{"formula": "Sc5Sb4Se", "sg": "Immm, no. 71", "case": "neutral selenium-on-antimony antisite (site 2 of 2), periodic cell with 30 atoms", "xc": "r2SCAN", "mean outward shift of the defect site's first shell of neighbours [Å]": -0.055, "largest shift of a host atom [Å]": 0.058}
{"formula": "MoN", "sg": "P31c", "case": "Hf substituting for Mo (site 1 of 2), 1 in 24", "xc": "HSE06", "remark": "doubtful: a reported test of magnetic order or of stability may not show what is said of it", "substitution energy [eV]": -1.69}
{"formula": "Hf3TaRu4", "sg": "P4/mmm", "case": "Sc substituting for Hf (site 2 of 2), 1 in 12", "xc": "PBEsol", "substitution energy [eV]": -0.31}
{"formula": "Sn3AuBa2", "sg": "Fmmm, no. 69", "case": "palladium incorporated on the gold sublattice, site fraction 1/4", "xc": "HSE06", "substitution energy [eV]": -0.37}
{"formula": "Au3Zr2Mg", "sg": "P4/mmm, no. 123", "case": "(1 1 0)-oriented surface, 8.7 Å thick film", "xc": "HSE06", "calculated band gap [eV]": 0.00}
{"formula": "Zn6AuCuIr4", "sg": "C2/m, no. 12", "xc": "HISS", "volume [Å³/atom]": 13.7}
{"formula": "SnPb4S4Se", "sg": "Imm2, no. 44", "case": "(0 1 0)-oriented surface, 8.9 Å thick film", "xc": "r2SCAN", "surface energy [J/m2]": 0.25}
{"formula": "Pd3CaSr2Sb4", "sg": "C222, no. 21", "xc": "PBEsol", "density of states within about 0.4 eV of the Fermi level [states/eV per atom]": 0.420}
{"formula": "Mg5CaSe6", "sg": "C2/m, no. 12", "xc": "PBEsol", "lowest optical phonon at the zone centre (negative if imaginary) [cm⁻¹]": 93.30}
{"formula": "L12 Fe3Ge", "xc": "PBEsol+DMFT", "largest lasting moment of a d shell in the paramagnet [μB]": 1.761, "largest instantaneous moment of a d shell [μB]": 2.312}
{"formula": "Rb2CaZn2Se2S2", "sg": "Cm", "xc": "PBEsol", "volume [Å³/atom]": 25.8}
{"formula": "WUB4", "sg": "Cmmm, no. 65", "case": "zirconium incorporated on the uranium sublattice, site fraction 1/4", "xc": "LDA", "density of states within about 0.4 eV of the Fermi level [states/eV per atom]": 0.699, "largest spin moment on one atom [μB]": 0.000}
{"formula": "SnGe3SeTe3", "sg": "Cm", "case": "neutral Ge-on-Sn antisite, 48-atom cell, from the pure elements", "xc": "HSE06", "formation energy [eV]": 0.38}
{"formula": "InMgLiO3", "sg": "Imm2, no. 44", "case": "(0 1 0)-oriented surface, 10.7 Å thick film", "xc": "HSE06", "calculated band gap [eV]": 3.78}
{"formula": "Al4Ga4As7Sb", "sg": "Cm, no. 8", "case": "neutral aluminum-site vacancy (site 1 of 4), 32-atom cell, chemical potentials of the pure elements", "xc": "r2SCAN", "remark": "doubtful", "formation energy [eV]": 4.09}
{"formula": "Al3Ga3PSb5", "sg": "Pmm2, no. 25", "case": "neutral antimony-site vacancy (site 3 of 5), periodic cell with 24 atoms", "xc": "HSE06", "calculated gap between filled and empty levels [eV]": 0.000}
{"formula": "CdK2GeO4", "sg": "I-4, no. 82", "xc": "r2SCAN", "remark": "doubtful", "hole mass (harmonic mean over directions) [m_e]": 5.070}
{"formula": "NiPdCo6", "sg": "P3m1, no. 156", "case": "(11-20)-oriented surface, 6.3 Å thick film", "xc": "BEEF-vdW", "density of states within about 0.2 eV of the Fermi level [states/eV per atom]": 1.138, "spin polarisation near the Fermi level [%]": -73.53, "largest spin moment on one atom [μB]": 1.974}
{"formula": "Al2Fe", "sg": "P4/mmm, no. 123", "case": "zinc incorporated on the iron sublattice, site fraction 1/8", "xc": "r2SCAN", "remark": "doubtful: the cell isn't fully relaxed", "density of states within about 0.4 eV of the Fermi level [states/eV per atom]": 0.463, "spin polarisation near the Fermi level [%]": -10.99, "net spin moment of the cell [μB]": 8.901, "largest spin moment on one atom [μB]": 1.844}
{"formula": "WTaS3Te", "case": "bismuth incorporated on the tellurium sublattice in a sheet, site fraction 1/6", "xc": "PBEsol", "remark": "doubtful", "work function [eV]": 5.67}
{"formula": "AgNiCa2C", "sg": "P4/mmm, no. 123", "case": "nitrogen incorporated on the carbon sublattice, site fraction 1/6", "xc": "PBEsol", "density of states within about 0.4 eV of the Fermi level [states/eV per atom]": 0.410}
{"formula": "In2Ti5Sb", "sg": "I4/mmm, no. 139", "case": "neutral titanium-site vacancy (next to 4 Sb and 8 Ti), periodic cell with 32 atoms", "xc": "LDA", "density of states within about 0.4 eV of the Fermi level [states/eV per atom]": 1.020}
{"formula": "ZrLaBa2O6", "sg": "C2/m, no. 12", "xc": "r2SCAN", "density of states within about 0.4 eV of the Fermi level [states/eV per atom]": 0.906}
{"formula": "IrCu2Al3", "sg": "P4/mmm", "case": "neutral Al-on-Ir antisite, 24-atom cell, from the pure elements", "xc": "r²SCAN-L", "remark": "doubtful: it includes the strain energy of another functional's geometry", "formation energy [eV]": 2.44}
{"formula": "GaAl6As6Sb", "sg": "Cm", "case": "neutral As vacancy (site 4 of 6), 42-atom cell, from the pure elements", "xc": "r2SCAN", "remark": "doubtful", "formation energy [eV]": 3.85}
{"formula": "AlIn2TeSe2", "sg": "Cm, no. 8", "xc": "rev-vdW-DF2", "electron effective mass [m_e]": 0.10}
{"formula": "NbScSi", "sg": "I4/mmm, no. 139", "xc": "HSE06", "density of states within about 0.4 eV of the Fermi level [states/eV per atom]": 0.710}
{"formula": "Cu4Si", "sg": "I4/m, no. 87", "case": "(1 1 0)-oriented surface, 4.0 Å thick film", "xc": "PBEsol", "work function [eV]": 4.41}
{"formula": "Pb3Sn2HgTe6", "sg": "Pm", "xc": "HSEsol", "density of states within about 0.4 eV of the Fermi level [states/eV per atom]": 0.095}
{"formula": "SnRaLi2Se4", "sg": "I-42m, no. 121", "case": "(1 0 0)-oriented surface, 10.7 Å thick film", "xc": "SCAN", "remark": "doubtful: it includes the strain energy of another functional's geometry", "surface energy [J/m2]": 0.41}
{"formula": "Hf2ZrN2", "sg": "R3m", "case": "O substituting for N (site 1 of 2), 1 in 14", "xc": "MACE-MPA-0 (machine-learned potential)", "substitution energy [eV]": -1.45}
{"formula": "orthorhombic indium monosulfide", "sg": "Pnnm, no. 58", "xc": "PBEsol", "lattice constant a [Å]": 4.367, "lattice constant b [Å]": 10.70, "lattice constant c [Å]": 3.949, "measured": "a = 4.443, b = 10.642, c = 3.94 Å (diffraction, on the paper's own axes)"}